Simulation summary

## W5Cu intermetallic in #123
PBEsol results
e-ph resistivity at 300 K (I ∥ ab): 31.45 micro-ohm cm
phonon-induced electrical resistivity in the c direction at 300 K: 24.73 micro-ohm cm
λ_e-ph: 0.599
electronic mean free path ℓ at 300 K: 5.623 nm

## ZrV2Ga4 intermetallic in #139
PBEsol results
remark: doubtful
e-ph resistivity at 300 K (I ∥ ab): 36.62 micro-ohm cm
phonon-induced electrical resistivity in the c direction at 300 K: 39.70 micro-ohm cm
λ_e-ph: 0.135
electronic mean free path ℓ at 300 K: 11.75 nm

## LaNiZnGe2 in I-4m2, on the lattice of LaPdZnGe2
PBEsol results
e-ph resistivity at 300 K (I ∥ ab): 29.26 micro-ohm cm
phonon-induced electrical resistivity in the c direction at 300 K: 39.00 micro-ohm cm
λ_e-ph: 0.371
electronic mean free path ℓ at 300 K: 7.125 nm

## RuIr2 in P-3m1
r2SCAN results
e-ph resistivity at 300 K (I ∥ ab): 6.645 micro-ohm cm
phonon-induced electrical resistivity in the c direction at 300 K: 9.040 micro-ohm cm
λ_e-ph: 0.550
electronic mean free path ℓ at 300 K: 6.358 nm

## VWMo2Si8 (vanadium tungsten molybdenum silicide) in #123
r2SCAN results
e-ph resistivity at 300 K (I ∥ ab): 19.28 micro-ohm cm
phonon-induced electrical resistivity in the c direction at 300 K: 70.68 micro-ohm cm
λ_e-ph: 0.195
electronic mean free path ℓ at 300 K: 16.20 nm

## AgCu6In intermetallic in #187
r2SCAN results
e-ph resistivity at 300 K (I ∥ ab): 4.978 micro-ohm cm
phonon-induced electrical resistivity in the c direction at 300 K: 3.650 micro-ohm cm
λ_e-ph: 0.208
electronic mean free path ℓ at 300 K: 24.20 nm

## HfNi6Sn intermetallic in #123
r2SCAN results
e-ph resistivity at 300 K (I ∥ ab): 17.90 micro-ohm cm
phonon-induced electrical resistivity in the c direction at 300 K: 19.65 micro-ohm cm
λ_e-ph: 0.087
electronic mean free path ℓ at 300 K: 18.44 nm

## Sc6Al2CN in #225, under uniaxial strain of +1.2% in the [111] direction
r2SCAN results
e-ph resistivity at 300 K (I ∥ ab): 22.31 micro-ohm cm
phonon-induced electrical resistivity in the c direction at 300 K: 22.14 micro-ohm cm
λ_e-ph: 0.105
electronic mean free path ℓ at 300 K: 14.37 nm

## InZrAg intermetallic in #194, using the MgZrAg cell parameters
PBEsol results
e-ph resistivity at 300 K (I ∥ ab): 81.98 micro-ohm cm
phonon-induced electrical resistivity in the c direction at 300 K: 14.33 micro-ohm cm
λ_e-ph: 0.675
electronic mean free path ℓ at 300 K: 3.453 nm

## LaNiCuSi (lanthanum nickel copper silicide) in #186
r2SCAN results
e-ph resistivity at 300 K (I ∥ ab): 30.90 micro-ohm cm
phonon-induced electrical resistivity in the c direction at 300 K: 72.36 micro-ohm cm
λ_e-ph: 0.679
electronic mean free path ℓ at 300 K: 4.054 nm

## IrNiSn4 in P4/mmm, on the lattice of CoNiSn4
r2SCAN results
e-ph resistivity at 300 K (I ∥ ab): 8.925 micro-ohm cm
phonon-induced electrical resistivity in the c direction at 300 K: 11.06 micro-ohm cm
λ_e-ph: 0.214
electronic mean free path ℓ at 300 K: 19.62 nm

## In2AlP3 (indium aluminum phosphide) in #164, (0001) biaxial strain, ε = -1%
PBEsol results
e-ph resistivity at 300 K (I ∥ ab): 39.24 micro-ohm cm
phonon-induced electrical resistivity in the c direction at 300 K: 39.80 micro-ohm cm
λ_e-ph: 0.929
electronic mean free path ℓ at 300 K: 3.259 nm

## La2RhSe (lanthanum rhodium selenide) in #166
r2SCAN results
e-ph resistivity at 300 K (I ∥ ab): 43.95 micro-ohm cm
phonon-induced electrical resistivity in the c direction at 300 K: 38.29 micro-ohm cm
λ_e-ph: 0.427
electronic mean free path ℓ at 300 K: 4.969 nm

## Pd2Ni2GeSi in #99
r2SCAN results
e-ph resistivity at 300 K (I ∥ ab): 10.70 micro-ohm cm
phonon-induced electrical resistivity in the c direction at 300 K: 11.10 micro-ohm cm
λ_e-ph: 0.123
electronic mean free path ℓ at 300 K: 26.53 nm

## Mg2YPd3 intermetallic in #123
r2SCAN results
e-ph resistivity at 300 K (I ∥ ab): 10.13 micro-ohm cm
phonon-induced electrical resistivity in the c direction at 300 K: 8.545 micro-ohm cm
λ_e-ph: 0.293
electronic mean free path ℓ at 300 K: 12.32 nm

## BaNi2As2 (barium nickel arsenide) in #164
r2SCAN results
e-ph resistivity at 300 K (I ∥ ab): 16.47 micro-ohm cm
phonon-induced electrical resistivity in the c direction at 300 K: 28.58 micro-ohm cm
λ_e-ph: 0.320
electronic mean free path ℓ at 300 K: 7.548 nm
observed: BaNi2As2 (I4/mmm): resistivity = 70 μΩ cm (in the basal plane, 295 K, four-probe)

## TiCoAl intermetallic in #107, uniaxial [001] strain of -1.5%, laterally clamped
r2SCAN results
e-ph resistivity at 300 K (I ∥ ab): 56.08 micro-ohm cm
phonon-induced electrical resistivity in the c direction at 300 K: 39.14 micro-ohm cm
λ_e-ph: 0.596
electronic mean free path ℓ at 300 K: 3.380 nm

## Ru2Cu intermetallic in #139
PBEsol results
e-ph resistivity at 300 K (I ∥ ab): 5.729 micro-ohm cm
phonon-induced electrical resistivity in the c direction at 300 K: 10.56 micro-ohm cm
λ_e-ph: 0.279
electronic mean free path ℓ at 300 K: 11.01 nm

## TiMo3 intermetallic in #129
PBEsol results
e-ph resistivity at 300 K (I ∥ ab): 6.316 micro-ohm cm
phonon-induced electrical resistivity in the c direction at 300 K: 14.08 micro-ohm cm
λ_e-ph: 0.282
electronic mean free path ℓ at 300 K: 11.46 nm

## Ru2Al7 intermetallic in #162
PBEsol results
remark: doubtful
e-ph resistivity at 300 K (I ∥ ab): 30.41 micro-ohm cm
λ_e-ph: 0.791

## Mo3Nb3Pt2 intermetallic in #155
PBEsol results
remark: doubtful
e-ph resistivity at 300 K (I ∥ ab): 182.9 micro-ohm cm
phonon-induced electrical resistivity in the c direction at 300 K: 201.3 micro-ohm cm
λ_e-ph: 1.543
electronic mean free path ℓ at 300 K: 0.790 nm

## RuIrCu in P4/nmm
r2SCAN results
e-ph resistivity at 300 K (I ∥ ab): 13.46 micro-ohm cm
phonon-induced electrical resistivity in the c direction at 300 K: 24.21 micro-ohm cm
λ_e-ph: 0.572
electronic mean free path ℓ at 300 K: 5.559 nm

## Ti3Cu4Si2 (titanium copper silicide) in #189
PBEsol results
remark: doubtful
e-ph resistivity at 300 K (I ∥ ab): 81.36 micro-ohm cm
phonon-induced electrical resistivity in the c direction at 300 K: 67.47 micro-ohm cm
λ_e-ph: 0.271
electronic mean free path ℓ at 300 K: 3.954 nm

## Y2Pt3AuAl2 in P3m1
r2SCAN results
e-ph resistivity at 300 K (I ∥ ab): 17.21 micro-ohm cm
phonon-induced electrical resistivity in the c direction at 300 K: 46.31 micro-ohm cm
λ_e-ph: 0.397
electronic mean free path ℓ at 300 K: 7.043 nm